Simulation summary

compound & symmetry & case & method & volume [Å³/atom] & observed \\
\hline
W & Im-3m & -1% biaxial strain in the (111) plane & LDA & 15 & unstrained W (Im-3m): volume = 15.85 Å³/atom (298 K, diffraction) \\
ZnSiN2 & R-3m & -0.8% biaxial strain in the (0001) plane & PET-OMAD-S (machine-learned potential) & 8 & - \\
AlTi & P6$_{3}$/mmc & - & PBE & 17 & - \\
TaVC & P3m1 & - & PET-OMat-S (machine-learned potential) & 12 & - \\
LaAl$_{2}$Ga$_{2}$ & P$\bar{3}$m1 & - & PBEsol & 22 & - \\
B$_{2}$PSb & R3m & uniaxial [0001] strain of -1.5% & PBE+D3 & 15 & - \\
Cd3STe2 & I-4m2 & - & PBEsol+D3 & 29 & - \\
carbon & Fd$\bar{3}$m & biaxial ε$_{∥}$ = -1.6%, (001) plane & PET-OMAD-S (machine-learned potential) & 5 & unstrained C (Fd-3m): volume = 5.67 Å³/atom (323 K, diffraction) \\
breithauptite (nickel antimonide) & P6$_{3}$/mmc & uniaxial [0001] strain of -1.5% & SevenNet-l3i5 (machine-learned potential) & 17 & unstrained NiSb (P63/mmc): volume = 17.22 Å³/atom (diffraction) \\
t-zirconium dioxide & - & - & PBEsol & 11 & volume = 11.13 Å³/atom (diffraction) \\
B2 CoAl & Pm-3m & at 12 GPa & LDA & 10 & - \\
HfZrCAs & P4/mmm & - & r2SCAN & 17 & - \\